Calculated properties

formula; symmetry; case; functional; remark; result; observed
Ni₃Pd; No. 59; -; SCAN; -; magnetic moment 0.70 μB/atom; Ni0.75Pd0.25 (alloy, Fm-3m): saturation moment per atom = 0.59 μB
Pb₂ScTaS₆; No. 12; -; PBE; -; volume 23.2 Å³/atom; -
ordered CdS₀.₆Se₀.₄; No. 160; -1% (112̄0) biaxial strain; Stillinger-Weber (force field); -; "energy relative to the unstrained cell 2.005 meV/atom; mean in-plane stress, positive in tension -1.247 GPa"; -
InGa₃Se₃S; No. 156; -1% (0001) biaxial strain; PBE+D3(BJ); without LO-TO splitting; highest zone-center phonon 320 cm-1; -
Cd₂MgZnSe₄; No. 17; -; PBEsol; -; calculated band gap 1.11 eV; -
PbZnSSe; No. 156; +1.5% uniaxial deformation along [11̄00], cell otherwise fixed; MACE-MPA-0+D3(BJ) (machine-learned potential); -; "energy relative to the unstrained cell 0.875 meV/atom; uniaxial stress, positive in tension 0.731 GPa"; -
manganese dichloride (MnCl₂); No. 164; -; LDA+U; not the ground state; largest spin moment on one atom 4.598 μB; -
Ga₃Al₃P₄As₂; No. 25; +2% uniaxial deformation along [010], cell otherwise fixed; PBE; -; "energy relative to the unstrained cell 3.735 meV/atom; uniaxial stress, positive in tension 2.771 GPa"; -
TiNbCN; P4/mmm; on the lattice of HfNbCN; r²SCAN; -; "density of states within about 0.2 eV of the Fermi level 0.424 states/eV per atom; mean Fermi velocity 6.719 10⁵ m/s"; -
hcp aluminium; No. 194; -; EAM (force field); -; lowest optical phonon at the zone centre (negative if imaginary) 131.9 cm⁻¹; -
InGaAlP₃; No. 44; +3% (001) biaxial strain; PBE0@PBE; -; calculated smallest direct gap 2.438 eV; -
TiWAl₆; No. 123; -; EAM (force field); doubtful: it relaxed to a cell whose proportions differ from the given one's by over 8%; lowest optical phonon at the zone centre (negative if imaginary) 84.98 cm⁻¹; -
TaNbSe₃; No. 11; -; r²SCAN+rVV10; -; density of states within about 0.2 eV of the Fermi level 0.393 states/eV per atom; -
CsCrS₂; No. 166; -; PBE; -; electron effective mass 0.54 m_e; -
Li4CuF5; I4/mmm; -; SevenNet-l3i5 (machine-learned potential); -; elastic constant C44 22.82 GPa; -
HfMo₂N₃; No. 71; -; SevenNet-0 (machine-learned potential); -; formation energy -0.83 eV/atom; -
ordered MoS₀.₂₅Se₁.₇₅; No. 8; +1.6% (100) biaxial strain; PBE+D3(BJ); -; "hole mass (harmonic mean over directions) 0.803 m_e; energy relative to the unstrained cell 6.538 meV/atom; mean in-plane stress, positive in tension 3.433 GPa"; -
ordered Zr₀.₂₅Ti₀.₇₅Si₂; No. 8; -; RPBE; -; density of states within about 0.4 eV of the Fermi level 0.275 states/eV per atom; -
InGaO3; R32; -1.2% biaxial strain in the (0001) plane; PBE; -; electron effective mass 0.17 m_e; -
Y6ScAlN8; P2/m; +1% uniaxial strain along [100]; PBEsol; -; "energy relative to the unstrained cell 1.026 meV/atom; uniaxial stress, positive in tension 2.575 GPa"; -
indium(III) phosphide (InP); -; -; LDA; -; calculated band gap 0.67 eV; band gap = 1.34 eV (zincblende, 300 K, direct)
Cd₂AsPTe₆; No. 8; -; PBE+D3(BJ); -; "shortest distance from Te to its first shell of neighbours 2.454 Å; longest distance from Te to its first shell of neighbours 2.578 Å"; -
palladium (Pd); -; -; r²SCAN; -; "density of states within about 0.2 eV of the Fermi level 2.161 states/eV per atom; mean Fermi velocity 2.929 10⁵ m/s; shear modulus (Hill average) 41.38 GPa; Young's modulus (Hill average) 115.5 GPa; elastic constant C11 214.9 GPa; elastic constant C12 170.6 GPa"; shear modulus = 43 GPa (polycrystal, 298 K, coarse-grained, ultrasonic), Young's modulus = 117 GPa (fcc), C11 = 227.1 GPa (fcc, 298 K), C12 = 176 GPa (cubic, single crystal)
CaCu5; P6/mmm; +1.5% biaxial strain in the (0001) plane; LAK; -; density of states within about 0.2 eV of the Fermi level 0.395 states/eV per atom; -
ordered Sb₂Se₂.₅S₀.₅; -; ultrathin sheet, ε_yy = +1.6%, other strain components zero, y in-plane and ⊥ shortest lattice vector; r²SCAN; -; ionization potential 5.86 eV; -
NaCl-type lanthanum monoselenide; -; -; SevenNet-l3i5 (machine-learned potential); without LO-TO splitting; highest zone-center phonon 170 cm-1; -
Ba₂CaHf₃O₉; No. 164; -; SevenNet-0 (machine-learned potential); -; lowest optical phonon at the zone centre (negative if imaginary) -130.1 cm⁻¹; -
SnCSi₆; No. 160; +1.5% biaxial strain parallel to (0001), zero out-of-plane strain; PW91; -; calculated band gap 0.00 eV; -
CdZn₇S₆Te₂; No. 156; +0.5% (112̄0) biaxial strain; PBEsol; -; "lattice constant a 3.965 Å; lattice constant c 26.10 Å; density 4.777 g/cm³; mean distance to the nearest neighbour 2.372 Å; shortest distance from Zn to its first shell of neighbours 2.306 Å; longest distance from Zn to its first shell of neighbours 2.627 Å"; -
thorium diantimonide (ThSb₂); No. 129; -0.75% (110) biaxial strain; PBEsol; -; "lattice constant a 4.359 Å; lattice constant c 8.931 Å; density 9.308 g/cm³; mean distance to the nearest neighbour 3.124 Å; shortest distance from Sb to its first shell of neighbours 3.064 Å; longest distance from Sb to its first shell of neighbours 3.303 Å"; unstrained ThSb2 (Fe2As type, P4/nmm): a = 4.35, c = 9.17 Å
Ta3Nb3CN5; Cm; +1.6% biaxial strain in the (001) plane; PBEsol; -; "density of states within about 0.4 eV of the Fermi level 0.282 states/eV per atom; energy relative to the unstrained cell 10.96 meV/atom; mean in-plane stress, positive in tension 10.38 GPa"; -
AlZrTaC₃; No. 15; -; PBE; -; "density 8.106 g/cm³; mean distance to the nearest neighbour 2.211 Å; lattice constant a 5.453 Å; lattice constant b 9.665 Å; lattice constant c 5.513 Å; β of the conventional cell 109.0 °"; -